Computed values

Q: What does vdW-DF-cx give for Na3As-type Na3Sb (+2% uniaxial strain along [1-100])?
A: The volume is 30 Å³/atom.
As measured, unstrained Na3Sb (P63/mmc) has a volume of 29.48 Å³/atom (diffraction).

Task: estimate the MACE-MPA-0 (machine-learned potential) result for KYHf2Te6 (Amm2, #38).
Answer: lowest optical phonon at the zone centre (negative if imaginary) -44.37 cm⁻¹

Task: estimate the PET-OMAD-S (machine-learned potential) result for Mo3InTe3 (P63/m, #176) (+2% uniaxial strain along [11-20]).
Answer: lowest optical phonon at the zone centre (negative if imaginary) 34.46 cm⁻¹

Task: estimate the PBEsol result for KNaI2 (R-3m).
Answer: lowest optical phonon at the zone centre (negative if imaginary) 51.84 cm⁻¹

Q: What does PBEsol give for Cu (Fm-3m) (remark: doubtful)?
A: The shear modulus (Hill average) is 61.61 GPa, the Young's modulus (Hill average) is 166.1 GPa, the elastic constant C11 is 224.5 GPa, the elastic constant C12 is 161.5 GPa, the elastic constant C44 is 96.30 GPa and the Poisson's ratio (Hill average) is 0.348.
Experiment gives it a shear modulus of 48.3 GPa (fcc), a Young's modulus of 123 GPa (fcc), a C11 of 176.2 GPa (single crystal, extrapolated to 0 K), a C12 of 121 GPa (fcc, single crystal, 298 K), a C44 of 75.39 GPa (single crystal, 300 K) and a Poisson's ratio of 0.343 (A1 (fcc)).

Task: estimate the r2SCAN result for TaW (Cmmm, #65) (-3% uniaxial strain along [010]).
Answer: density of states within about 0.2 eV of the Fermi level 0.755 states/eV per atom, mean Fermi velocity 6.333 10⁵ m/s, energy relative to the unstrained cell 8.083 meV/atom and uniaxial stress, positive in tension -5.191 GPa

Task: estimate the PBEsol result for RhCu2Al3 (Fmm2, #42) (remark: doubtful).
Answer: lattice constant c 7.635 Å

Q: What does PBE0@PBE give for Mg2ZnO3 (P-3m1) (-1% biaxial strain in the (0001) plane) (remark: doubtful: the step to a band edge, which was taken from another method's bands, may not hold here)?
A: The calculated band gap is 4.8 eV.

Task: estimate the PBE result for Ge3C (P3m1, #156) (at 12 GPa).
Answer: calculated band gap 0.0 eV

Q: What does PBE give for Nb3N2 (R-3m)?
A: The density of states within about 0.2 eV of the Fermi level is 0.451 states/eV per atom.

Task: estimate the GFN1-xTB (tight binding) result for columbite TiO2 (+2% uniaxial strain along [010], other dimensions held).
Answer: hole mass (harmonic mean over directions) 1.103 m_e, energy relative to the unstrained cell 2.328 meV/atom and uniaxial stress, positive in tension 4.065 GPa
In the lab, unstrained TiO2 (anatase, I41/amd) shows a hole mass of 0.8 m_e (298 K).

Task: estimate the PET-OMat-S (machine-learned potential) result for CrTi6C4Al (P-6m2, #187).
Answer: shear modulus (Hill average) 104.7 GPa, Young's modulus (Hill average) 263.2 GPa, elastic constant C11 337.2 GPa, elastic constant C12 106.8 GPa, elastic constant C13 102.0 GPa and elastic constant C33 332.6 GPa

Q: What does PBE+D3(BJ) give for TaVO5 (P21/m) (+1.2% biaxial strain in the (001) plane)?
A: The lattice constant a is 6.554 Å, the lattice constant b is 3.799 Å, the lattice constant c is 6.913 Å, the density is 6.018 g/cm³, the mean distance to the nearest neighbour is 1.798 Å and the shortest distance from O to its first shell of neighbours is 1.584 Å.

Task: estimate the PBE result for LaSbTe (P4/nmm, #129) (-0.8% biaxial strain in the (110) plane) (remark: doubtful).
Answer: density of states within about 0.2 eV of the Fermi level 0.226 states/eV per atom

Q: What does PBE+U give for Na2CoTi3O8 (R3, #146)?
A: The volume is 13 Å³/atom.

Task: estimate the PW91 result for GaInAsN (R3m) (remark: without LO-TO splitting).
Answer: top optical phonon 463 cm-1

Q: What does PET-OMat-S (machine-learned potential) give for A15 Mo3Ga (Pm-3n, #223)?
A: The energy of formation is -0.1 eV/atom.
Experiment gives it a formation enthalpy of -66.4 kJ/mol (powder, high-temperature direct synthesis calorimetry).

Task: estimate the PBEsol result for B1 NaBr.
Answer: static permittivity 7
When NaBr (Fm-3m) is measured, the static permittivity is 6.28 (tabulated).

Q: What does PBEsol+D3(BJ)-ATM give for zinc-blende BeS (F-43m, #216) (-3% uniaxial strain along [001])?
A: The hole mass (harmonic mean over directions) is 0.434 m_e, the energy relative to the unstrained cell is 4.756 meV/atom and the uniaxial stress, positive in tension is -3.567 GPa.

Q: What does optB86b-vdW give for CdMn3Te4 (P-3m1) (at 4.5 GPa)?
A: The density of states within about 0.2 eV of the Fermi level is 0.472 states/eV per atom, the spin polarisation near the Fermi level is 16.11 % and the largest spin moment on one atom is 3.797 μB.

Task: estimate the Tersoff (force field) result for Ge2Si3 (Cm, #8) (-1% biaxial strain in the (010) plane).
Answer: energy relative to the unstrained cell 2.603 meV/atom and mean in-plane stress, positive in tension -1.992 GPa

Task: estimate the rev-vdW-DF2 result for TaNb2C3 (Immm, #71) (-1.5% uniaxial strain along [001]).
Answer: calculated band gap 0.0 eV

Task: estimate the PBEsol result for WO2Cl2 (Pmc21) (-2% uniaxial strain along [100]).
Answer: calculated band gap 1.9 eV
Experiment gives unstrained WO2Cl2 (Cc) a band gap of 2.8 eV (UV-vis diffuse reflectance).

Q: What does r2SCAN give for Zn4S3Se (Pm, #6)?
A: The mean electron mass is 0.19 m_e.

Task: estimate the PBEsol result for Sc2GaAlN4 (I4/mmm, #139).
Answer: hole mass (harmonic mean over directions) 0.377 m_e and energy relative to the P4/mmm order -38.94 meV/atom

Task: estimate the BLYP result for MgCd2ZnS4 (P3m1, #156) (-1% uniaxial strain along [1-100]).
Answer: mean electron mass 0.18 m_e

Q: What does MACE-MPA-0 (machine-learned potential) give for Pb3HfTi2O9 (P-3m1) (-3% biaxial strain in the (10-10) plane, other dimensions held)?
A: The energy relative to the unstrained cell is 25.64 meV/atom and the mean in-plane stress, positive in tension is -11.48 GPa.

Q: What does LDA give for CdI2-type MgBr2 (P-3m1, #164) (+0.5% biaxial strain in the (0001) plane)?
A: The energy relative to the unstrained cell is 0.288 meV/atom and the mean in-plane stress, positive in tension is 0.365 GPa.

Task: estimate the PBEsol result for Sb2O3 (Pccn, #56).
Answer: volume 16 Å³/atom
Measurements on Sb2O3 (Pccn) find a volume of 16.50 Å³/atom (diffraction).

Task: estimate the PBEsol result for Fe4RhCo3 (P4/mmm) (-1.2% biaxial strain in the (001) plane).
Answer: volume 11 Å³/atom

Task: estimate the AM05 result for Ni4GeSi3 (R3, #146) (-3% biaxial strain in the (0001) plane).
Answer: density of states within about 0.2 eV of the Fermi level 0.447 states/eV per atom

Task: estimate the r2SCAN result for VN (P63/mmc).
Answer: lowest optical phonon at the zone centre (negative if imaginary) 248.9 cm⁻¹